Simulation summary

At the r2SCAN level, Li7Si2O6(AsO4) in No. 4 shows a formation energy per atom of -2.47 eV per atom.

At the G0W0 with the Bethe-Salpeter equation (from r2SCAN) level, Rb2SnO3 in No. 63 shows a calculated G0W0+BSE optical gap of 4.19 eV, a lowest direct excitonic transition energy from G₀W₀ and the Bethe–Salpeter equation of 4.19 eV and a calculated exciton binding energy E_b accounted for in the optical band gap of 0.70 eV.

At the PBE level, RbBF4 in No. 215 shows a volume per atom of 18.8 Å³ per atom. As measured, RbBF4 (Pnma) has a volume of 15.61 Å³/atom (diffraction).

At the r2SCAN+rVV10 level, PbHfS3 in No. 62 shows a volume per atom of 23.5 Å³ per atom. In the lab, PbHfS3 (Pnma) shows a volume of 23.40 Å³/atom (diffraction).

At the r2SCAN level, LuUF6 in No. 11 (remark: the magnetic order is undecided) shows a magnetic moment of 0.38 μ_B/atom.

According to r2SCAN, LiNbO3-type FeGaO3 has a largest atomic magnetic moment of 3.79 Bohr magnetons, a net magnetization of 0.00 T and an energetic preference for ferromagnetism over the lowest-lying alternative ordering of -222 meV per magnetic atom. Measurements on FeGaO3 (Pna21) find an ordered moment of 4.5 μB (for Fe, Fe2 site). Measurements on FeGaO3 (orthorhombic Pc2_1n, Pna21) find a saturation moment per atom of 0.09 μB (ceramic, 5 K, vibrating sample magnetometry).

According to DD-r2SCANH with spin-orbit coupling, NaAuSe2 in No. 14 has an E_g^dir − E_g (DD-r2SCANH) of 0.10 eV.

According to r2SCAN+U, Na2Ni2TeO6 in No. 62 has a magnetic moment of 0.00 μ_B/atom.

According to r2SCAN0, HfGeF6 in No. 225 has a formation energy per atom of -3.33 eV per atom.

According to HSE06, LiHg2Br5 in No. 8 has a calculated energy band gap of 3.08 eV.

According to r2SCAN+D4, Bi2TeI in No. 166 has a calculated energy band gap of 0.00 eV.

According to PBE+D3, AsF3 in No. 62 has a density ρ of 3.18 g/cm^3.

According to r2SCAN+rVV10, LiUI6 in C2 has a magnetic moment of 0.00 μ_B/atom.

According to r2SCAN+rVV10, RhOF in Pmmn has a volume per atom of 11.4 Å³ per atom.

According to r2SCAN+rVV10, PdTe2 in P-3m1 has a volume per atom of 24.5 Å³ per atom. Experimentally, PdTe2 (P-3m1) has a volume of 23.90 Å³/atom (113 K, diffraction).

At the r2SCAN level, MgFeBeH6 in No. 82 shows a magnetic moment of 0.00 μ_B/atom.

At the r2SCAN level, Li2PtSi3 in No. 194 shows a bulk modulus B of 116 GPa.

At the r2SCAN+rVV10 level, Rb2Pt3Te4 in No. 194 shows a formation energy per atom of -0.65 eV per atom.

At the PBE against the same mixture level, LiCu3O4 in Pm-3n (compare: mixture) shows an E(compound) − E(competing-phase mixture) in DFT-PBE of 23 meV per atom.

According to r2SCAN+U, La2CrO2I4 in No. 11 has a volume per atom of 31.0 Å³ per atom.

According to r2SCAN+rVV10, PtSnI6 in No. 132 has a volume per atom of 35.6 Å³ per atom.

At the r2SCAN+U level, V2SiO4 in No. 70 shows a largest atomic magnetic moment of 2.20 Bohr magnetons, a net magnetization of 0.00 T and an energetic preference for ferromagnetism over the lowest-lying alternative ordering of -106 meV per magnetic atom.

At the HSE06 with spin-orbit coupling level, Tl3InCl6 in No. 148 shows a calculated energy band gap of 4.00 eV.

According to r2SCAN, Sr3SiO5 in No. 130 has a calculated energy band gap of 4.65 eV.